Computed values

| Compound | Symmetry | System | Functional | Result | observed |
|---|---|---|---|---|---|
| cubic Ca₃SnH | Pm-3m | - | r2SCAN meta-GGA | heat of formation -0.56 eV per atom | - |
| tetragonal ordered Na₂.₇₅Li₀.₂₅PO₄ | P-42₁c | - | r2SCAN, of the electrons alone, at long wavelengths | index of refraction 1.516; optical birefringence 0.005 | - |
| Y2O2S | P63/mmc | - | HSE06 hybrid DFT | calculated energy gap 4.01 eV | Y2O2S (P-3m1): band gap = 4.8 eV |
| orthorhombic Ga₂S₃ | C222₁ | nonmagnetic calculation | r2SCAN+rVV10 | mass per unit volume 3.71 g/cm^3; atomization energy per atom 3.86 eV per atom | Ga2S3 (Cc): cohesive energy = 3.92 eV per atom (heats of formation); Ga2S3 (α): density = 3.65 g/cm³ |
| cubic Rh₄Hg₃Sn | Im-3m | - | anisotropic Eliashberg theory in PBEsol | Tc (aniso. Eliashberg) 0.0 K | - |
| orthorhombic CaAgBi | Pnnm | - | r2SCAN meta-GGA | mass per unit volume 7.32 g/cm^3; E_compound − E_competing phases 31 meV atom⁻¹; N(EF) 0.02 per eV per atom | - |
| cubic K₂Au | Fm-3m | - | r2SCAN meta-GGA | heat of formation -0.19 eV per atom | - |
| trigonal TlLuS₂ | P-3m1 | - | r2SCAN+rVV10 | bulk modulus 55 GPa | - |
| orthorhombic Na₂CuAlP₂ | Ibam | - | r2SCAN, of the electrons alone, at long wavelengths | optical birefringence 0.489 | - |
| orthorhombic Na₂CuP | Cmcm | - | r2SCAN+rVV10 | static relative permittivity 14.2 | - |
| NaTi2CO2 | P-3m1 | - | r2SCAN+rVV10, for the best-conducting or the mean polarisation | photon energy at which the interband ε2 reaches 1 for the best-conducting or the mean polarization 1.55 eV; lowest plasmon excitation energy (polarization-averaged or polarized along the best-conducting direction) 1.48 eV | - |
| trigonal NaZn₂As₂H | P3m1 | - | r2SCAN meta-GGA | volume per atom 18.5 A^3/atom | - |
| cubic YIr₃C | Pm-3m | - | r2SCAN meta-GGA | volume per atom 14.7 A^3/atom | - |
| β-BiI | C2/m | - | HSE06 hybrid DFT | calculated min. direct gap 1.25 eV | band gap = 0.12 eV (at 316 K, by angle-resolved photoemission, on a single crystal) |
| monoclinic LiC₂O₂ | C2/m | - | r2SCAN meta-GGA | static relative permittivity 5.1 | - |
| orthorhombic Ba₃SnO | Imma | - | r2SCAN+rVV10 | calculated energy gap 0.00 eV | - |
| Ba3PbS4 | Pm-3m | - | a calculation of effective masses (r2SCAN on HSE06's structure, without spin-orbit coupling) | average hole effective mass 0.32 m_e; electron DOS mass 0.938 m_e; minimum directional electron effective mass 0.264 m_e; electron effective mass in the heaviest direction 0.264 m_e; splitting between the lowest and next conduction bands at the conduction band minimum 0.00 eV; hole DOS mass 0.292 m_e | - |
| CsAu2F7 | Cc | - | HSE06 hybrid DFT | calculated energy gap 4.14 eV | - |
| BaCu2As2 | I4/mmm | - | r2SCAN meta-GGA | highest Γ-point phonon frequency without LO–TO splitting 188 cm-1; lowest optical phonon frequency -36 cm-1 | - |
| Th2Al | I4/mcm | - | r2SCAN+rVV10 | heat of formation -0.24 eV per atom | - |
| orthorhombic Sr₃Ag₂O₆ | Pmmm | - | r2SCAN meta-GGA | net magnetization 0.00 Bohr magnetons per atom | - |
| Mn2SbBr | R-3m | - | HSE06 hybrid DFT | calculated energy gap 1.11 eV | - |
| tetragonal RbReO₄ | I-4 | - | r2SCAN meta-GGA | net magnetization 0.00 Bohr magnetons per atom | - |
| hexagonal RbTe | P-62m | - | an independent-particle absorption spectrum (r2SCAN, shifted to HSE06's gap) | independent-particle electronic dielectric constant 4.09; polarization anisotropy of the absorption onset 0.39 eV; calculated optical absorption edge minus bandgap 2.04 eV | - |
| tetragonal KNb₂O₅ | I4₁/amd | wavelength: 633, thickness: 10 | DFT (PBEsol) | redness (a*) 29; CIE b* -11; CIELAB chroma 31; solar absorptance of a flat surface 60 %; luminous transmittance in daylight (10 nm film) 95 %; spectral bandwidth of optical hyperbolicity 0.39 eV | - |
| cubic HfCu | Pm-3m | - | r2SCAN meta-GGA | net magnetization 0.36 Bohr magnetons per atom | - |
| trigonal Zr(SO₄)(SeO₃) | P3 | - | DFT (PBEsol) | heat of formation -1.88 eV per atom | - |
| cubic LiMgSi | F-43m | - | DFT (PBEsol) | net magnetization 0.00 Bohr magnetons per atom | - |
| tetragonal LuZrTcBe | P4mm | - | anisotropic Eliashberg theory in PBEsol | Tc (aniso. Eliashberg) 1.4 K | - |
| ullmannite-type IrSbSe | P213 | - | r2SCAN meta-GGA | net magnetization 0.00 Bohr magnetons per atom | - |
| orthorhombic CaPdGa | Pnma | - | r2SCAN meta-GGA | spectral bandwidth of optical hyperbolicity 0.00 eV; CIELAB chroma 8; CIELAB L* 80; redness (a*) 4; CIE b* 7; lowest plasma energy Ep over electric-field directions 3.29 eV | - |
| orthorhombic LiCaSb | Pnma | - | HSE06 hybrid DFT | calculated min. direct gap 1.16 eV | - |